Computed values

| Formula | Space group | Case | observed | Method | Remark | top zone-centre optical mode [cm^-1] |
|---|---|---|---|---|---|---|
| purple plague (AuAl2) | Fm-3m | - | - | EAM (force field) | without LO-TO splitting | 191 |
| CuAu-ordered In₀.₅Ga₀.₅P | #115 | - | In0.5Ga0.5P (alloy, F-43m): highest zone-centre phonon = 372 cm⁻¹ (infrared transmission) | GFN1-xTB (tight binding) | without LO-TO splitting | 334 |
| ordered Ge₀.₁₂₅Si₀.₈₇₅ | #215 | under uniaxial strain of +2% in the [111] direction, other dimensions fixed | - | Tersoff (force field) | without LO-TO splitting | 516 |
| ordered Sn₀.₅Ge₀.₅O₂ | - | free-standing 2D crystal, uniaxial strain of +0.8% parallel to the shortest primitive vector | - | rigid-ion Morse (force field) | without LO-TO splitting | 791 |